At the GW (G0W0@PBE) level, cubic hafnium(IV) oxide (Fm-3m) shows a calculated smallest direct gap of 5.209 eV. Measurements on HfO2 (monoclinic, P21/c) find a smallest direct gap of 5.61 eV (powder, 300 K, diffuse reflectance).
At the DFT-PBEsol level, NiPt2Fe (P4/mmm) shows a net moment of 1.16 μB/atom.
According to DFT-r2SCAN, NbAlLu4O10 (Cc) has a hole mass (harmonic mean over directions) of 4.411 m_e.
At the PBE+U level, MnCoO2 (R-3m) shows a net moment of 0.50 μB/atom.
At the DFT-PBEsol level, TiZrHf2Si4 (Pm) shows a shortest distance from Hf to its first shell of neighbours of 2.648 Å and a longest distance from Hf to its first shell of neighbours of 2.906 Å.
According to DFT-r2SCAN, molybdenum has an elastic constant C44 of 107.6 GPa. Measurements on Mo (Im-3m) find a C44 of 110 GPa (bcc).
At the DFT-PBEsol level, SiO2 (C2221) (-4.5% biaxial strain in the (100) plane, other dimensions held) (remark: doubtful) shows a hole mass (harmonic mean over directions) of 2.306 m_e.
According to DFT-HSE06, Sr2H3NO6 (P-62m) has a calculated smallest direct gap of 5.227 eV.